Calculations on In2Ga4Te3S3 [Cm] with MACE-MPA-0+D3(BJ) (machine-learned potential) yield a ΔEf of -0.43 eV/atom.
With r2SCAN meta-GGA, we obtain for La4Ti3O12 [R-3] (+1.6% isotropic strain within the (0001) plane) an εzz (z normal to the (0001) plane) of -1.210 %.
With HSE06+D3(BJ), we obtain for AsS (arsenic monosulfide) [Cmc2_1] a density of states within about 0.4 eV of the Fermi energy of 0.308 states/eV per atom.
With DFT-LDA, we obtain for NaCu2VTe4 [P-42m] a reciprocal of the direction-averaged inverse hole effective mass of 0.488 m₀.
Calculations on Ca2Ir4ZnGe3 [P-4m2] with HSE06 hybrid DFT yield a ΔEf of -0.68 eV/atom.
With DFT (PBEsol), we obtain for Ag3GeS4 [Pmn2_1] ([001] axis strained uniaxially by -2%) a power reflection coefficient at 589 nm of 18.91 %, a refractive index at 589 nm of 2.499, a 589 nm extinction coefficient of 0.289, a refractive index at 193 nm of 2.223 and a 193 nm extinction coefficient of 1.588.
Calculations on C8H7Cl4N2O2 [P2_1/m] with HSE06+D3(BJ) yield a density of states within about 0.4 eV of the Fermi energy of 0.043 states/eV per atom.
Calculations on Fe4Ni2InGa [P-4m2] with DFT (PBEsol) yield a net magnetization of 1.21 μ_B/atom.
Calculations on cubic sodium selenoantimonate [I-43m] (under 4.5 GPa) with GW (G₀W₀@PBE) yield a calculated band gap Eg of 1.75 eV.
With HSE06 hybrid DFT, we obtain for ZrCrSb [Pnma] (+1.6% uniaxial strain along [010]) a net magnetization of 0.00 μ_B/atom.
With r2SCAN meta-GGA, we obtain for Cu4AlInS6 [Cm] a min. Cu–1NN distance of 2.247 Å and a longest Cu–X distance (X = first-shell neighbor) of 2.349 Å.
Calculations on Be2HgZnTeSe3 [Cm] (-0.8% isotropic strain within the (001) plane) with r2SCAN meta-GGA yield an atomic volume of 22.7 Å3/atom.
With GFN1-xTB (tight binding), we obtain for 1T-niobium disulphide [P-3m1] (under 2 GPa) an atomic volume of 15.0 Å3/atom.
With WC, we obtain for TaTiW2Co8 [P3m1] a calculated band gap Eg of 0.00 eV.
With EAM (force field), we obtain for Ta7Co [Pm-3] an atomic volume of 17.7 Å3/atom.
With HSEsol, we obtain for C14H12N2Se4 [P-1] a calculated band gap Eg of 0.00 eV.
With DFT (PBEsol), we obtain for YHfGe [I4/mmm] a ΔEf of -0.70 eV/atom.
With HSE06 hybrid DFT, we obtain for HfTiMo2O10 [P-1] ([001] axis strained uniaxially by +0.8%) an electron effective mass m* of 0.98 m₀.
Calculations on AgIn3 [Pmmn] with PET-OMAD-S (machine-learned potential) (remark: doubtful: it relaxed to a cell whose proportions differ from the given one's by over 8%) yield a ΔEf of 0.01 eV/atom.
Calculations on CsKLaBiS4 [P2/m] (same cell size and shape as CsKLaBiSe4) with r2SCAN meta-GGA (remark: doubtful) yield an electron effective mass m* of 0.40 m₀.
With rVV10, we obtain for Eu4PdCuZn2 [P-6m2] a spin polarisation near the Fermi level of 64.18 %, a Voigt–Reuss–Hill shear modulus of 11.48 GPa, a Young's modulus (Voigt–Reuss–Hill average) of 30.18 GPa, a C11 of 56.23 GPa, a C12 of 35.65 GPa and a C13 of 16.24 GPa.
With DFT (PBEsol), we obtain for CsErS2 [P6_3/mmc] (remark: not the ground state) an atomic volume of 27.6 Å3/atom.
Calculations on Fe2Pt5Ni3 [C2/m] with DFT (PBEsol) yield a net magnetization of 0.97 μ_B/atom.
Calculations on MgCu2O3 [Pmmn] with r2SCAN meta-GGA yield an a of 4.025 Å, a unit cell dimension b of 9.337 Å, a unit cell dimension c of 3.166 Å, a density of 5.567 g/cm³ and a mean NN distance of 1.935 Å. Experiment gives MgCu2O3 (Pmmn) a = 4, b = 9.35, c = 3.19 Å (diffraction, on the paper's own axes).